Simulation summary

the barium tungsten oxide BaWO₄ [Cmc2₁] was studied in hybrid DFT (HSE06), where its calculated electronic band gap equals 3.63 eV.
Within DFT (r2SCAN), the gold iridium oxide Au₄IrO₄ [C2/m] is found to have a calculated electronic band gap of 0.00 eV.
Within DFT-PBE, the lanthanum gold antimonide La₃Au₃Sb₄ [I4̄3d] is found to have an average volume per atom of 26.8 Å³/atom.
defect chalcopyrite MgGa₂Se₄ was studied in r2SCAN+D3, where its calculated electronic band gap equals 2.55 eV. As measured, it has a band gap of 2.96 eV (defect chalcopyrite-like, tetragonal, powder, 300 K, UV-Vis-NIR diffuse reflectance).
monazite NdPO₄ was studied in DFT (r2SCAN), where its bulk modulus B0 equals 126 GPa. Experimentally, it has a bulk modulus of 127 GPa (polycrystal).
Within DFT-PBEsol, EuTiSbO6 [P312] is found to have a Hubbard-I promotion energy of an f electron into empty conduction states of 8.0 eV.
LiCoVO4 [Imma] was studied in r2SCAN+U+rVV10, where its mass per unit volume equals 4.31 g/cm^3 and its E_hull (compound itself excluded from the hull) equals -7 meV/atom. As measured, LiCoVO4 (spinel, Fd-3m) has a density of 4.238 g/cm³ (X-ray density).
the lithium cobalt aluminum fluoride LiCoAlF₆ [R3] was studied in r2SCAN+U (remark: the magnetic order is undecided), where its largest atomic magnetic moment equals 2.66 μ_B, its μ_0M_s equals 0.00 T and its magnetic energy difference ΔE = E_other − EFM (lowest-energy other order) equals -0.4 meV per magnetic atom.
Within hybrid DFT (HSE06), Na₈Se₃S [I4/mmm] is found to have a calculated smallest direct band-gap energy Eg,dir of 3.11 eV.
Within r2SCAN+U, Cs₆V₂Br₅F₇ [P4/mmm] (remark: the magnetic order is undecided) is found to have a total magnetic moment per atom of 0.20 μ_B/atom.
Within DFT-PBEsol, the lithium silver oxide Li₂Ag₄O₃ [C2/m] is found to have a PBEsol (∂P/∂T)_V at 300 K of 3.80 MPa/K.
Within r2SCAN+rVV10, ThHBr [R3̄m] is found to have a mass per unit volume of 8.07 g/cm^3, an E_hull (compound itself excluded from the hull) of 22 meV/atom, an E_coh of 4.51 eV/atom and a DOS(EF) of 0.36 per eV per atom.
Mo₃Si₂N₆ [P3̄m1] was studied in DFT (r2SCAN), where its total magnetic moment per atom equals 0.00 μ_B/atom.
AsF₃ [Pnma] was studied in r2SCAN+D4, where its calculated electronic band gap equals 5.94 eV.
Within r2SCAN+U, the iron oxide Fe₄O₅ [Cmcm] is found to have a formation energy from the elements of -1.53 eV/atom.
La₂Pd₂Pb intermetallic [P4/mbm] was studied in DFT (r2SCAN), where its total magnetic moment per atom equals 0.00 μ_B/atom.